First-principles data

According to r2SCAN, BaPt (space group Pm-3m) has a mass density of 9.84 g/cm³, an energy of cohesion of 4.64 eV per atom and a density of states at the Fermi level of 0.007 per eV per atom.

According to a fit to the RPA's screening (on r²SCAN's bands), Cs2AgBiCl6 double perovskite (space group Fm-3m) has a screening wave vector of 1.19 Å⁻¹.

At the r2SCAN level, triclinic Al4 B2 Be1 O10 (space group No. 2) shows an enthalpy of formation of -3.00 eV per atom.

At the r2SCAN level, tetragonal As1 Ta1 (space group No. 109) shows a magnetization M of 0.00 μ_B/atom.

In the lab, MgI2 (P-3m1) shows a density of 4.43 g/cm³ (observed density). At the r²SCAN+rVV10 level, CdI2-type MgI2 (space group P-3m1) shows a mass density of 4.48 g/cm³ and a signed distance to the hull of all other phases (positive above) of -656 meV per atom.

According to r2SCAN, TiP-type HfAs(10-10) surface has a vacuum work function of 4.08 eV.

According to PBE, tetragonal Ba1 P2 Re1 Ru1 (space group No. 119) has a cell volume per atom of 20.4 A^3/atom.

According to PET-MAD, rhombohedral La1 N2 Zr1(10-14) surface (space group No. 166) has a CH4 dissociation TS energy from a machine-learning potential on structures it optimized of 0.58 eV, a ΔE_ads of undissociated CH4 (relaxed and computed with an ML potential) of -0.23 eV and a dissociative adsorption energy of CH4 with fragments on neighboring sites, relaxed and evaluated with a machine-learned potential of -0.08 eV.

According to r2SCAN, Li4ZnBeO4 (space group I222) has a cell volume per atom of 8.8 A^3/atom.

Measurements on TaSe2 (P63/mmc) find a volume of 21.67 Å³/atom (diffraction). According to optB86b-vdW, 6R-TaSe2 has a cell volume per atom of 21.9 A^3/atom.

At the r²SCAN+rVV10 level, trigonal Cs3 I9 Sb2 (space group No. 164) shows an enthalpy of formation of -1.03 eV per atom.

At the r²SCAN+rVV10 level, monoclinic Ba1 Cs1 In1 Te3 (space group No. 12) shows a theoretical energy gap of 1.05 eV.

According to r2SCAN, Ru4SiP (space group Pmc21) has a mass density of 9.71 g/cm³, a signed distance to the hull of all other phases (positive above) of 26 meV per atom, an energy of cohesion of 5.97 eV per atom and a density of states at the Fermi level of 0.70 per eV per atom.

At the r2SCAN level, monoclinic Cs3 Gd1 O3 (space group No. 12) shows a theoretical energy gap of 2.57 eV.

According to LDA, tetragonal Bi1 Ca5 Pd2 (space group No. 140) has a mass density of 4.90 g/cm³ and a density of states at the Fermi level of 0.63 per eV per atom.

According to PET-MAD, on structures that it relaxed and DFT didn't, tetragonal La1 Mn2 Si2(001) surface (space group No. 139) (remark: on the La side of (001), nearest to Si) has a N2 dissociation barrier starting from the gas-phase molecule, with energies and relaxed structures from a machine-learned interatomic potential of 0.06 eV, a MLIP activation barrier Ea for dissociation of adsorbed N2 at MLIP-optimized geometries of 0.93 eV and a N2 dissociation TS energy from a machine-learning potential on structures it optimized of 0.06 eV.

Experimentally, La1 Si2 (I41/amd) has a formation enthalpy of -44.4 kcal/mol, or -0.642 eV/atom (298 K). According to PBE, hexagonal La1 Si2 (space group No. 191) has an enthalpy of formation of -0.64 eV per atom.

According to r²SCAN+rVV10, tetragonal Mo2 Ta7 Tl1 (space group No. 129) has an enthalpy of formation of 0.01 eV per atom.

At the r²SCAN+rVV10 level, trigonal C1 Hf2 Tl3 (space group No. 164) shows an enthalpy of formation of -0.39 eV per atom.

According to r2SCAN, cubic O6 Pa1 Re1 (space group No. 227) has a cell volume per atom of 15.0 A^3/atom.

At the r2SCAN level, CaCu5-type YCu5 (space group No. 191) shows a magnetization M of 0.00 μ_B/atom.

As measured, PtS (P42/mmc) has a density of 10.04 g/cm³ (300 K) and a cohesive energy of 921 kJ/mol (heats of formation). According to r²SCAN+rVV10, tetragonal PtS has a mass density of 10.22 g/cm³, a signed distance to the hull of all other phases (positive above) of -101 meV per atom and an energy of cohesion of 5.12 eV per atom.

At the r²SCAN+rVV10 level, orthorhombic GeS(100) surface (space group No. 62) shows an E_surf of 0.25 J/m².

According to PBE, monoclinic Cs3 Cu8 Se6(100) surface (space group No. 12) has a vacuum work function of 3.21 eV.